We ran r2SCAN on rhombohedral GaAlTe₂(01-18) surface in No. 160 (remark: may be polar) and found that its surface energy is 0.37 J/m².
We ran r2SCAN+rVV10 on the (110) surface of Zn4As2Se in I-42d (remark: may be polar) and found that its surface energy is 0.73 J/m².
When SrZrO3 in Pnma is calculated with r2SCAN, the bulk modulus is 160 GPa. Experimentally, SrZrO3 (Pnma) has a bulk modulus of 157 GPa (powder, quoted from McKnight et al. and Knight and Bull).
When hexagonal CsTh₂As₂P in No. 186 is calculated with r2SCAN+rVV10, the density is 6.73 g/cm³, the energy above competing phases is 20 meV/atom and the cohesive energy is 5.17 eV/atom.
We ran PBEsol on HfZrNi6 in Fm-3m and found that its formation energy is -0.48 eV per atom.
When monoclinic CsGeSe₂ in No. 12 is calculated with HSE06, the calculated band gap is 2.14 eV.
We ran r2SCAN on monoclinic Fe₃Al₈(20-1) surface in No. 15 and found that its surface energy is 1.70 J/m².
When cubic CoNiGa₂ in No. 225 is calculated with r2SCAN, the magnetic moment is 0.34 μB per atom.
When rhombohedral MgCN₂ in No. 166 is calculated with HSE06, the formation energy is -0.63 eV per atom. As measured, it has a formation enthalpy of -61 kcal/mol, or -0.661 eV/atom (298 K).
When trigonal Mg₆Hg₂Ti₄O₇ in No. 164 is calculated with r2SCAN, the largest atomic moment is 0.42 μB, the magnetisation is 0.00 T, the size of the spin polarisation at Fermi level is 0.00 % and the lead of parallel spins over the best other order is -5 meV per magnetic atom.
We ran HSE06 on orthorhombic In₂VO₄(AsO₄) in No. 51 and found that its calculated least direct gap is 4.10 eV.
We ran r2SCAN on tetragonal Sc₁₁ThN₁₂ in No. 123 and found that its formation energy is -2.07 eV per atom.